Simulation summary

Within DFT (r2SCAN), Fe5Mn5Si6 (Amm2) is found to have an average volume per atom of 12.0 Å³ per atom.
VNbCu6Te8 (P-42m) was studied in r2SCAN+rVV10, where its average volume per atom equals 25.3 Å³ per atom.
Cu4NiSc (F-43m) was studied in DFT (r2SCAN), where its average volume per atom equals 12.9 Å³ per atom.
Ti2W2C3 (C2/m) was studied in DFT (r2SCAN), where its average volume per atom equals 11.2 Å³ per atom.
Within DFT (r2SCAN), Ta3C2 (P-3m1) is found to have an average volume per atom of 12.8 Å³ per atom.
Ni6Zn2C (P4/mmm) was studied in DFT (r2SCAN), where its average volume per atom equals 10.6 Å³ per atom.
Within r2SCAN+rVV10, U2O3Cl4 (C2/m) is found to have an average volume per atom of 23.0 Å³ per atom.
Within DFT (r2SCAN), Ru6FeTa5 (Immm) is found to have an average volume per atom of 15.4 Å³ per atom.
Within DFT (r2SCAN), PtNi8Co4 (C2/m) is found to have an average volume per atom of 11.0 Å³ per atom.
Within r2SCAN+rVV10, BePaBaAs3 (P2_1/m) is found to have an average volume per atom of 26.8 Å³ per atom.
Within DFT (r2SCAN), Zr3PtAl3 (Cmcm) is found to have an average volume per atom of 18.8 Å³ per atom.
Within DFT (r2SCAN), Pt8Mg2As (P4/mmm) is found to have an average volume per atom of 15.6 Å³ per atom.
PdNi3TiZr2As4 (Pm) was studied in DFT (r2SCAN), where its average volume per atom equals 16.0 Å³ per atom.
Zr3BaSe6 (P2_1/m) was studied in r2SCAN+rVV10, where its average volume per atom equals 25.6 Å³ per atom.
Within DFT (r2SCAN), CoGa4 (Im-3m) is found to have an average volume per atom of 16.7 Å³ per atom.
Within r2SCAN+rVV10, Bi3Se4 (R-3m) is found to have an average volume per atom of 29.1 Å³ per atom. As measured, it has a volume of 29.67 Å³/atom (diffraction).
Within r2SCAN+rVV10, USr2P3 (C2/m) is found to have an average volume per atom of 26.4 Å³ per atom.
Bi4Zn2Ca3 (C2/m) was studied in r2SCAN+rVV10, where its average volume per atom equals 27.9 Å³ per atom.
Within r2SCAN+rVV10, RbCeHgTe3 (Cmcm) is found to have an average volume per atom of 36.5 Å³ per atom.
RuAgO4 (I-4) was studied in DFT (r2SCAN), where its average volume per atom equals 16.3 Å³ per atom.
TlPuBr4 (C2/m) was studied in r2SCAN+rVV10, where its average volume per atom equals 35.8 Å³ per atom.
Cu6Pd6Y (Immm) was studied in DFT (r2SCAN), where its average volume per atom equals 14.2 Å³ per atom.
Within r2SCAN+rVV10, CuAs2Se (P3m1) is found to have an average volume per atom of 20.9 Å³ per atom.
Within DFT (r2SCAN), MnAu5Zn6 (Immm) is found to have an average volume per atom of 15.5 Å³ per atom.